| compound | symmetry | experiment | method | mean atomic volume [A^3/atom] |
|---|---|---|---|---|
| PbSeTeZn | P3m1, No. 156 | - | rVV10 | 32.6 |
| C2Y | Fmmm, No. 69 | C2Y (I4/mmm): volume = 13.95 Å³/atom (diffraction) | MACE-MPA-0 (machine-learned potential) | 14.0 |
| AlCu2LaMg | I-4m2, No. 119 | - | PBEsol | 19.3 |
| Pt2In3Ga | Pn-3m | - | r2SCAN | 20.9 |
| AlFe2Zn | P4/mmm, No. 123 | - | r2SCAN | 12.7 |
| HfTa2Co4Ge2Si2 | Immm | - | PET-OMat-S (machine-learned potential) | 13.7 |
| Al3BP4 | Cm, No. 8 | - | r2SCAN | 18.1 |
| AlBa2Ga3Se8 | Pm, No. 6 | - | PBEsol | 28.3 |